Calculated properties

Q: What does r2SCAN+rVV10 give for Mn2Ga2S5 (space group P-3m1) (↑↓↑↓ spin stacking of (11-20) planes)?
A: The calculated band gap is 0.39 eV.
Measurements on Mn2Ga2S5 (P-3m1) find a band gap of 1.58 eV (powder, diffuse reflectance).

Q: What does r2SCAN+rVV10 give for Zr2PdNi3Al2 (space group P3m1) (remark: doubtful: the average over energy may be far from the value at the Fermi level itself, and can even change the other way)?
A: The density of states within about 0.2 eV of the Fermi level is 0.632 states/eV per atom.

Q: What does PET-OMat-S (machine-learned potential) give for Au2NiSn (space group P4/nmm)?
A: The volume is 17.2 Å³/atom.

Task: estimate the r2SCAN meta-GGA result for CdZnO2 (space group P3m1) (-0.5% axial strain in the [1-100] direction).
Answer: lattice constant a 3.384 Å, lattice constant c 16.93 Å, density 6.202 g/cm³, mean distance to the nearest neighbour 2.035 Å, shortest distance from Zn to its first shell of neighbours 1.942 Å and longest distance from Zn to its first shell of neighbours 2.039 Å